Simulation summary

formula & symmetry & system & functional & remark & result & observed \\
\hline
CoInCu & P3m1, No. 156 & - & optB88-vdW & - & cell volume per atom 15.5 Å³ per atom & - \\
SrPbHf$_{2}$Se$_{6}$ & Amm2, No. 38 & - & HSE06@PBE & - & theoretical E$_{g}$ (direct) 1.291 eV & - \\
wurtzite MgO & P6$_{3}$mc, No. 186 & +1% equibiaxial strain in (11-20) & DFT-PBEsol & - & lattice parameter a 3.317 angstrom; c 5.066 angstrom; theoretical density 2.801 g/cm3; average distance from each atom to its closest neighbor 1.979 angstrom; minimum first-shell distance around O 1.979 angstrom; longest O bond length in the first coordination shell 1.996 angstrom & unstrained MgO (magnesia, Fm-3m): density = 3.58 g/cm³ \\
Au$_{2}$CuClBr$_{2}$ & P3m1, No. 156 & - & PBE+D3(BJ) & - & cell volume per atom 20.7 Å³ per atom & - \\
HfPtS$_{2}$Se$_{2}$ & Pm, No. 6 & sheared by +4.5% between the [010] and [100] axes & PBE+D3(BJ) & - & minimum optical phonon frequency ω$_{min}$ at the Γ point (imaginary modes negative) 74.34 cm^-1 & - \\
Mo2SSe3 & P3m1 & - & GFN1-xTB (tight binding) & doubtful: it relaxed to a cell whose proportions differ from the given one's by over 8% & cell volume per atom 19.6 Å³ per atom & - \\
AgSn$_{2}$ & Fm-3m, No. 225 & fixed IrSn$_{2}$ cell & revPBE & doubtful & electronic density of states near the Fermi level (within about 0.2 eV) 0.454 states/eV per atom; avg. Fermi velocity v$_{F}$ 11.31 10⁵ m/s & - \\
WMoO4 & - & sheet & DFT-PBEsol & - & CBM effective mass 0.41 m_0 & - \\
cubic CsPbBr$_{3}$ & Pm-3m, No. 221 & - & WC & - & cell volume per atom 41.1 Å³ per atom & volume = 40.45 Å³/atom (diffraction) \\
zinc blende HgSe & - & +3% equibiaxial strain in (001) & PET-OMAD-S (machine-learned potential) & without LO-TO splitting & top zone-centre optical mode 124 cm^-1 & unstrained HgSe (F-43m): highest zone-centre phonon = 133 cm⁻¹ (90 K, Raman scattering) \\
V$_{2}$W$_{3}$C$_{2}$N$_{3}$ & Pm, No. 6 & - & DFT (LDA) & - & average of the 6 shortest interatomic distances from the V site 2.096 angstrom & - \\
ZrPtNi$_{2}$Si$_{4}$ & Pm, No. 6 & - & MACE-MPA-0 (machine-learned potential) & - & bulk modulus K 141 GPa & - \\
InAlSe$_{3}$ & Cm, No. 8 & - & SCAN & - & cell volume per atom 24.4 Å³ per atom & - \\
Nb$_{3}$Mo$_{3}$PtAl & Pmm2, No. 25 & - & DFT (LDA) & - & cell volume per atom 15.7 Å³ per atom & - \\
MoReS2Te2 & - & sheet, +2.4% uniaxial strain along a shortest lattice vector, other dimensions held & DFT-PBEsol & doubtful & E$_{vac}$ − E$_{F}$ 3.73 eV & - \\
Sr$_{2}$TiPbO$_{6}$ & P4/mmm, No. 123 & - & DFT-PBE & - & heat of formation -2.34 eV per atom & - \\